Calculated properties

When NiSr2O4 (space group I4/mmm, no. 139) (ferromagnetic order) is calculated with sX-LDA, the calculated band gap is 0.00 eV.
We ran HSEsol on AlGa6Mg (space group P4/mmm, no. 123) (P = 10 GPa) and found that its calculated band gap is 0.00 eV.
We ran mBEEF on CsGeBiBr6 (space group P312) and found that its calculated band gap is 3.10 eV.
As measured, unstrained ZrTe5 (orthorhombic Cmcm) has a band gap of 0.01 eV (single crystal, 2 K, magneto-optical transmission). When zirconium pentatelluride (ZrTe5) (space group Cmcm, no. 63) (strained +2.25% in shear between [001] and [010]) is calculated with SCAN+rVV10, the calculated band gap is 0.00 eV.
We ran rVV10 on C34H20F4O2 (space group P-1) (at 4.5 GPa) and found that its calculated band gap is 0.89 eV.
We ran HSE06 on ZnCu2GeTe4 (space group I-4, no. 82) (P = 4.5 GPa) and found that its calculated band gap is 0.64 eV.
When RuHfGe (space group Pnma, no. 62) (biaxially strained by +0.5% in the (100) plane) is calculated with optB88-vdW, the calculated band gap is 0.00 eV.
We ran rev-vdW-DF2 on SnGeTe3 (space group P-31m) (-3% biaxial strain in the (0001) plane, other dimensions held) and found that its calculated band gap is 0.00 eV.
We ran DD-r2SCANH on Na2SiS3 (space group Cmc2_1, no. 36) (same cell size and shape as Ag2SiS3) and found that its calculated band gap is 5.13 eV.
We ran PBEsol on NaVS2 (space group R3m) (+2% uniaxial strain along [11-20], other dimensions held) (remark: not the ground state) and found that its calculated band gap is 0.00 eV.
We ran HSE06@PBE on SbI3Cl8 (space group P-1) and found that its calculated band gap is 2.06 eV.
We ran PBEsol on Cd2HgZn2Se5 (space group R3m) (remark: doubtful: the gap is so narrow that the bands may be crossed or inverted) and found that its calculated band gap is 0.11 eV.
When C18Br6 (space group Fdd2, no. 43) (P = 3 GPa) is calculated with r2SCAN+D3(BJ), the calculated band gap is 1.36 eV.
When NiVSi (space group Pnma, no. 62) is calculated with vdW-DF3-opt1, the calculated band gap is 0.00 eV.
When La2Ba2O5 (space group P2_1/c, no. 14) (biaxially strained by +0.75% in the (001) plane) is calculated with r2SCAN, the calculated band gap is 4.31 eV.
When Nb2CaKO6 (space group Cmmm, no. 65) is calculated with BEEF-vdW, the calculated band gap is 0.00 eV.
We ran PBE0 on Mg5PbS4Se2 (space group P3m1, no. 156) and found that its calculated band gap is 2.78 eV.
We ran HSE06 on CuLuBaS2Te (space group Cmcm, no. 63) and found that its calculated band gap is 1.34 eV.
We ran HSE06+D3 on C7H8N4Te (space group P2_1, no. 4) (-3% biaxial strain in (010), no Poisson relaxation) and found that its calculated band gap is 2.38 eV.
We ran optB88-vdW on Ni5Pt4Mn (space group P4/m, no. 83) and found that its calculated band gap is 0.00 eV.
When NiAu5As (space group P4/mmm, no. 123) is calculated with r2SCAN, the calculated band gap is 0.00 eV.
When Y2LaO4 (space group Cmcm, no. 63) (biaxially strained by -1.5% in the (001) plane) is calculated with HSE06, the calculated band gap is 0.00 eV.
When ordered WSe1.25Te0.75 (space group Cm, no. 8) (uniaxial strain ε = +1.2% along [010]) is calculated with HSE06@PBE, the calculated band gap is 1.28 eV.
We ran PBEsol+DMFT on ReVMo2Te8 (space group Imm2, no. 44) and found that its calculated band gap is 0.46 eV.